First-principles data

With HSE06 hybrid DFT, we obtain for chalcopyrite ZnGeAs2 a theoretical min. direct gap of 1.03 eV and a theoretical SOC-corrected band gap of 0.94 eV. Experiment gives ZnGeAs2 (I-42d) a band gap of 1.15 eV. Calculations on CaNH [I4mm] with HSE06 hybrid DFT yield a theoretical min. direct gap of 3.48 eV. Calculations on PdPr2BaO5 [P4/mbm] with HSE06 hybrid DFT (remark: 4f levels left out) yield a theoretical min. direct gap of 4.21 eV. With HSE06 hybrid DFT, we obtain for CaFe2O4-type Ho2BaO4 (remark: 4f levels left out) a theoretical min. direct gap of 4.78 eV and a theoretical SOC-corrected band gap of 4.76 eV. With HSE06 hybrid DFT, we obtain for Zn2HgSe3 [Cc] a theoretical min. direct gap of 1.44 eV and a theoretical SOC-corrected band gap of 1.31 eV. With HSE06 hybrid DFT, we obtain for SrCa3La2Sb2O12 [P1] a theoretical min. direct gap of 6.00 eV, a theoretical SOC-corrected band gap of 5.76 eV, a mass per unit volume of 5.52 g/cc and an E_hull (compound itself excluded from the hull) of -14 meV atom⁻¹. Calculations on V2AgLiO4F4 [P2/c] with HSE06+D3 yield a theoretical min. direct gap of 3.48 eV, a mass per unit volume of 4.36 g/cc and an E_hull (compound itself excluded from the hull) of -22 meV atom⁻¹. Calculations on Nb2Sr2O7 [Cmc21] with HSE06 hybrid DFT yield a theoretical min. direct gap of 4.41 eV and a theoretical SOC-corrected band gap of 4.20 eV. As measured, it has a band gap of 3.9 eV (layered perovskite). Calculations on Cr2Ca3Si3O12 garnet with r²SCAN+U yield a theoretical min. direct gap of 3.76 eV. Calculations on K3SbSe4 [R3c] with HSE06 hybrid DFT yield a theoretical min. direct gap of 2.39 eV. With HSE06 hybrid DFT, we obtain for Ga2Sn2O7 [P21/c] a theoretical min. direct gap of 3.39 eV. With r²SCANh, we obtain for CuLiTe [F-43m] a theoretical min. direct gap of 2.14 eV, a theoretical SOC-corrected band gap of 1.79 eV, a mass per unit volume of 5.81 g/cc and an E_hull (compound itself excluded from the hull) of -3 meV atom⁻¹. Calculations on Mg2Li2Si4O11 [P-1] with HSE06 hybrid DFT yield a theoretical min. direct gap of 7.00 eV. Calculations on PtAl7W12O48 [P1] with HSE06 hybrid DFT yield a theoretical min. direct gap of 2.46 eV. Calculations on ordered Mg0.8Zn0.2Se [P21] with HSE06 hybrid DFT yield a theoretical min. direct gap of 3.46 eV and a theoretical SOC-corrected band gap of 3.34 eV. Calculations on RbAs3O8 [C2/c] with HSE06 hybrid DFT yield a theoretical min. direct gap of 4.68 eV, a mass per unit volume of 4.17 g/cc and an E_hull (compound itself excluded from the hull) of -35 meV atom⁻¹.